Simulation summary

Ti$_{3}$HfCN$_{3}$ in #38, neutral carbon interstitial, calculated in a cell of 32 atoms by DFT (PBEsol) → DOS within ~0.4 eV of E$_{F}$ 0.339 states/eV per atom
VMo$_{6}$ (10$\bar{1}$1) in #166, film thickness 3.7 Å by DFT (PBEsol) → DOS within ~0.2 eV of E$_{F}$ 1.238 states/eV per atom
ZnN$_{2}$O$_{6}$ in #205 by SCAN → theoretical widest gap in the density of states around E$_{F}$ 3.809 eV, theoretical HOMO-LUMO gap 3.809 eV
MgGa$_{2}$HfO$_{6}$ in #146, neutral copper in an interstitial position, pure-element reservoirs, 40-atom supercell by vdW-DF2 (remark: doubtful: it includes the strain energy of another functional's geometry) → formation energy 5.81 eV
Sc$_{2}$BiTe in #166 by BEEF-vdW → θ$_{D}$^el 240.0 K
PtNi$_{2}$Ag$_{3}$O$_{6}$ (010) in #12, film thickness 9.0 Å by r2SCAN meta-GGA → E$_{surf}$ 1.01 J/m²
BaAu$_{2}$AlSn in #67, germanium dopant on a tin site, 1 of 6 replaced by r²SCAN+SOC (remark: doubtful: it includes the strain energy of another functional's geometry) → substitution energy 0.43 eV
Ti$_{2}$Ag in #139, iridium dopant on a titanium site, 1 of 18 replaced by HSEsol → DOS within ~0.4 eV of E$_{F}$ 0.552 states/eV per atom
CsH$_{2}$PO$_{4}$ in #43 by vdW-DF2 → average electron effective mass 0.45 m_e
Au$_{9}$AgIn$_{2}$ in #123, nickel dopant on a gold site (site 2 of 4), 1 of 18 replaced by r2SCAN meta-GGA → a 4.138 angstrom, c-axis length 12.44 angstrom, ⟨d⟩ from the doped site to its 12 NNs 2.883 angstrom, change in average atomic volume -1.711 %
SnGe$_{13}$ in #1, arsenic dopant on a germanium site (site 12 of 13), 1 of 26 replaced by DFT (PBEsol) → substitution energy 0.52 eV
Ca$_{2}$Ni$_{4}$AlSi$_{3}$ in #115, neutral silicon antisite on the nickel site (site 1 of 3), pure-element reservoirs, 30-atom supercell by r2SCAN meta-GGA → formation energy 0.50 eV
TiNb$_{2}$C$_{2}$ in #15 by r2SCAN meta-GGA → DOS within ~0.4 eV of E$_{F}$ 0.501 states/eV per atom
TaNb$_{2}$WCo$_{8}$ in #156, neutral vacant cobalt site (site 2 of 4), calculated in a cell of 36 atoms by PBEsol+DMFT → largest persistent d-electron local moment in the paramagnet 0.359 Bohr magnetons, max. d-shell μ$_{inst}$ 1.750 Bohr magnetons
GaAl$_{2}$Te$_{3}$ in #12, two-dimensional (2D) nanosheet, number of layers: 2 by PBEsol+D3(BJ) → energy of cleavage 0.50 J/m²
Sc$_{4}$Au$_{3}$In (11$\bar{2}$0) in #166, film thickness 12.0 Å by DFT (PBEsol) → DOS within ~0.2 eV of E$_{F}$ 0.883 states/eV per atom
Cr3Si4 in I4/mmm by mBEEF → DOS within ~0.2 eV of E$_{F}$ 0.361 states/eV per atom
In3SbTe2 in P-3m1, (10-10) surface, 7.5 Å film by HSE06 hybrid DFT (remark: doubtful: this k-mesh is coarse for a metal) → electron affinity χ 3.80 eV
FeCo$_{3}$Ni$_{2}$ (11$\bar{2}$0) in #156, film thickness 7.4 Å by HSE06 hybrid DFT → theoretical band gap E$_{g}$ 0.00 eV
Y$_{8}$Co$_{3}$IrPd$_{2}$ in #6 by vdW-DF-C09 (remark: doubtful: it includes the strain energy of another functional's geometry) → formation energy -0.44 eV/atom
beta-MgMoO4 in C2/m, Ru substituting for Mg (site 1 of 2), 1 in 4 by PBEsol+U → theoretical widest gap in the density of states around E$_{F}$ 1.943 eV, theoretical HOMO-LUMO gap 1.128 eV; vs experiment: MgMoO4 (C2/m): optical gap 4.97 eV (the energy at which the edge's Urbach tails converge, from 100 to 500 K, by optical absorption, on a single crystal)
Sr$_{3}$Pd$_{2}$Ge$_{4}$ in #12 by DFT (PBEsol) → K$_{0}$ 61 GPa
ordered Zn$_{2}$Si$_{2}$Bi$_{3}$Sb$_{0.5}$P$_{0.5}$ in #1 by DFT (PBEsol) → theoretical band gap E$_{g}$ 0.00 eV
RbCuTe$_{3}$ (001) in #15, film thickness 15.4 Å by optB88-vdW → DOS within ~0.2 eV of E$_{F}$ 0.400 states/eV per atom